Computed values

Compound & Symmetry & Case & Method & Result & expt. \\
\hline
intermetallic Zr$_3$Ru$_2$Pt & P4/mmm & +3% (001) biaxial strain & r2SCAN-L & volume 18.2 Å³ per atom & - \\
gallium cobalt fluoride (GaCoF$_6$) & R$\bar{3}$ & - & r2SCAN+rVV10 & formation energy -2.52 eV per atom & - \\
barium fluoride (BaF$_2$) & P4/nmm & [110] axis strained uniaxially by -0.5% & r2SCAN & volume 18.1 Å³ per atom & unstrained BaF2 (Fm-3m): volume 19.86 Å³/atom (diffraction) \\
C$_5$H$_8$NO$_3$PS & P2$_1$/c & - & DD-r2SCANH & calculated smallest direct gap 5.426 eV & - \\
BaRhSeO6 & P312 & on the lattice of BaRhTeO6 & optPBE-vdW & magnetic moment 0.11 μB per atom & - \\
calcium rhodium carbide (CaRhC) & P4$_2$/mmc & - & PBEsol & calculated band gap 0.00 eV & - \\
Sn2HgSeTe2 & Imm2 & - & r2SCAN+SOC & formation energy -0.22 eV per atom & - \\
Ni7Ge & P-6m2 & +3.6% biaxial strain in the (0001) plane, other dimensions held & rVV10 & magnetic moment 0.37 μB per atom & - \\
NbCo2Ag & P4/mmm & P4/mmm order with 67% unlike pairs & PBEsol & density of states within about 0.4 eV of the Fermi level 0.466 states/eV per atom; energy relative to the Fm-3m order -9.362 meV/atom & - \\
gallium selenide (GaSe) & P6$_3$/mmc & - & r2SCAN-L & formation energy -0.32 eV per atom & GaSe (phase not stated): formation enthalpy -35 kcal/mol (298 K, combustion calorimetry) \\
CaMg2MnSe4 & Fmmm & - & SCAN+rVV10 & largest spin moment on one atom 4.404 μB & - \\
kyanite (Al$_2$SiO$_5$) & - & (100)-plane biaxial strain: -3.6%, cell clamped out of plane & rigid-ion Morse (force field) & energy relative to the unstrained cell 40.47 meV/atom; mean in-plane stress, positive in tension -21.42 GPa & - \\
tin vanadium fluoride (SnVF$_5$) & Immm & FM state & HSE06 & magnetic moment 0.29 μB per atom & - \\
ScCoGa5 & P4/mmm & - & LDA & density of states within about 0.2 eV of the Fermi level 0.276 states/eV per atom & - \\
zinc silicon phosphide (ZnSiP$_2$) & Pna2$_1$ & - & r2SCAN & formation energy -0.39 eV per atom & ZnSiP2 (I-42d): formation enthalpy -123.9 kJ/mol \\
C$_6$H$_4$ClBi$_3$ & P$\bar{1}$ & - & rVV10 & density 5.115 g/cm³; mean distance to the nearest neighbour 1.441 Å; lattice constant a 7.274 Å; lattice constant b 8.272 Å; lattice constant c 8.494 Å; mean distance from the Bi site to its first shell of neighbours 2.350 Å & - \\
elpasolite Cs$_2$KGaF$_6$ & - & - & HSE06+BSE & binding energy of the lowest direct exciton 1.810 eV; energy of the lowest bright exciton 7.173 eV; refractive index at 589 nm with excitons 1.552 & - \\
SnGe4Si7 & Cm & -1% biaxial strain in the (010) plane & GFN1-xTB (tight binding) & calculated smallest direct gap 0.374 eV & - \\
xenon (Xe) & P6$_3$/mmc & -1.2% (0001) biaxial strain & r2SCAN+D3(BJ) & energy relative to the unstrained cell 0.431 meV/atom; mean in-plane stress, positive in tension -0.097 GPa & - \\
ordered Sr$_2$InZn$_3$Sn$_{1.5}$Ge$_{2.5}$ & Fmm2 & - & HSE06 & calculated band gap 0.00 eV & - \\
lanthanum manganese platinum arsenide (La$_2$MnPt$_3$As$_4$) & P$\bar{4}$m2 & ↑↓↑↓ spin stacking of (001) planes & r2SCAN & magnetic moment 0.00 μB per atom & - \\
ordered HgSe$_{0.75}$Te$_{0.25}$ & R3m & +1% (0001) biaxial strain & r2SCAN & volume 31.5 Å³ per atom & - \\
VMnPt₄Al₂ & #99 & - & PBEsol+DMFT & largest lasting moment of a d shell in the paramagnet 3.613 μB; largest instantaneous moment of a d shell 3.753 μB & - \\
pyrochlore Lu$_2$V$_2$O$_7$ & Fd$\bar{3}$m & FM state & vdW-DF & density of states within about 0.4 eV of the Fermi level 0.447 states/eV per atom; spin polarisation near the Fermi level 99.16 %; largest spin moment on one atom 1.005 μB & Lu2V2O7 (Fd-3m): ordered moment 0.97 μB (powder, for V, 5 K, SQUID saturation moment per V) \\
Rb2K2MgP2 & R-3m & on the lattice of Rb2K2CdP2 & M06-2X & calculated band gap 2.56 eV & - \\
KBa2O6I & R-3 & -0.8% uniaxial strain along [11-20] & r2SCAN & electron effective mass 0.62 electron masses & - \\
iron indium tin antimonide (Fe$_6$In$_2$SnSb) & P$\bar{6}$m2 & FM state & EV93 & magnetic moment 1.42 μB per atom & - \\
intermetallic NiAg$_8$ & I4/mmm & - & EAM (force field) & shear modulus (Hill average) 35.09 GPa; Young's modulus (Hill average) 95.27 GPa; elastic constant C11 168.7 GPa; elastic constant C12 65.86 GPa; elastic constant C13 99.30 GPa; elastic constant C33 137.4 GPa & - \\
MgBeGe$_2$P$_4$ & I$\bar{4}$ & cell parameters taken from MgBeSi$_2$P$_4$ & r2SCAN & bulk modulus 98 GPa & - \\
Sc4Pd5In & P4/mmm & - & r2SCAN-L & calculated band gap 0.00 eV & - \\
Pb3CdSe4 & P4/mmm & +1% biaxial strain in the (100) plane & PBEsol & energy relative to the unstrained cell 1.530 meV/atom; mean in-plane stress, positive in tension 0.954 GPa & - \\
BiSbSeTe$_2$ & C2 & - & r2SCAN+D3(BJ) & electron effective mass 0.25 electron masses & - \\